monoclinic bismuth molybdenum oxide (Bi2MoO6) (space group P21/c) by PBE+D3 (remark: D3 may have made this false) → high-frequency dielectric constant 5.64
T′-Nd2CuO4 (space group I4/mmm) by PBE0 → high-frequency dielectric constant 4.67
rock salt AgBr (space group Fm-3m) by B3LYP → high-frequency dielectric constant 4.64 [experimental value: electronic permittivity 4.62 (298 K)]
B1 BrLi by r2SCAN → high-frequency dielectric constant 3.19 [experimental value: electronic permittivity 3.17]
zinc blende InP (space group F-43m) by r²SCANh → high-frequency dielectric constant 9.10 [experimental value: electronic permittivity 9.6 (cubic)]
rock salt ClRb (space group Fm-3m) by PBE+D3 → high-frequency dielectric constant 2.33 [experimental value: electronic permittivity 2.19 (NaCl structure, square of refractive index)]
B2 BrCs by HSEsol → high-frequency dielectric constant 2.98 [experimental value: electronic permittivity 2.78 (CsCl structure, 290 K)]
scheelite-type BaWO4 (space group I41/a) by r²SCANh → high-frequency dielectric constant 3.17
monoclinic perovskite BiMnO3 (space group C2/c) by BLYP → high-frequency dielectric constant 8.71
chalcopyrite CdGeP2 by r2SCAN → high-frequency dielectric constant 10.8 [experimental value: electronic permittivity 9.85 (chalcopyrite)]
zircon (O4SiZr), lattice parameters and atomic positions from r2SCAN+rVV10 by r2SCAN → high-frequency dielectric constant 3.87 [experimental value: electronic permittivity 3.84 (zircon, at optical frequencies, approximate)]
cubic lead fluoride (PbF2) (space group Fm-3m) by revPBE → high-frequency dielectric constant 3.22 [experimental value: electronic permittivity 2.9 (fluorite, approximate value)]
spinel CdCr2Se4 by HSEsol → high-frequency dielectric constant 8.95 [experimental value: electronic permittivity 11 (spinel, 295 K)]
double perovskite AlCa2O6Ta by B3LYP → high-frequency dielectric constant 3.81
chalcopyrite CuGaS2 (space group I-42d) by LDA → high-frequency dielectric constant 8.80 [experimental value: electronic permittivity 6.15 (298 K)]
chalcostibite CuSbS2 (space group Pnma) by r²SCAN+D3 → high-frequency dielectric constant 12.3
α-Bi2O2(SeO3) (space group Aem2) by r²SCAN+D3 → high-frequency dielectric constant 4.75
rock salt NiO by PBEsol+U (remark: on the crystal relaxed again in that) → high-frequency dielectric constant 5.35 [experimental value: electronic permittivity 5.4]
orthorhombic Ba2Ge2O8Ti (space group Cmm2) by HSE06+D3 → high-frequency dielectric constant 3.14
tetragonal barium lanthanum zinc oxide (BaLa2ZnO5) (space group I4/mcm) by r²SCANh → high-frequency dielectric constant 4.22
wolframite-type MgMoO4 (space group P2/c), on the r2SCAN+D4 structure by r2SCAN → high-frequency dielectric constant 4.50
orthorhombic LiMgO4P (space group Pnma) by revPBE+D3 → high-frequency dielectric constant 2.70
1:2 ordered perovskite Ba3MgNb2O9 by PBEsol → high-frequency dielectric constant 4.93
orthorhombic barium titanium oxide (BaTi4O9) (space group Pmmn) by B3LYP → high-frequency dielectric constant 4.78
tetragonal Bi2O2Se (space group I4/mmm) by HSE06 → high-frequency dielectric constant 10.4 [experimental value: electronic permittivity 13.3 (single crystal, in the basal plane, infrared reflectivity fit)]
CaNb2O6 (space group Pbcn) by LDA → high-frequency dielectric constant 4.85
monoclinic Bi3FeMo2O12, structure from r2SCAN with a Hubbard U correction by HSE06 (remark: on the structure from r²SCAN+U) → high-frequency dielectric constant 5.10
tetragonal Cl2CuO2Sr2 (space group I4/mmm), structure from r2SCAN with a Hubbard U correction by HSE06 (remark: on the structure from r²SCAN+U) → high-frequency dielectric constant 3.74 [experimental value: electronic permittivity 3.8 (quoted experimental value)]
green phase BaCuDy2O5, lattice parameters and atomic positions from r2SCAN+D3 by PBEsol+U (remark: on the structure from r²SCAN+D3) → high-frequency dielectric constant 5.23
chalcopyrite P2SiZn by r²SCANh → high-frequency dielectric constant 8.93 [experimental value: electronic permittivity 9.68 (along c, 300 K, infrared reflectivity)]
triclinic zinc molybdenum oxide (ZnMoO4) (space group P-1) by PBE0 → high-frequency dielectric constant 3.25
double perovskite La2MgO6Ti by r²SCAN0 → high-frequency dielectric constant 4.28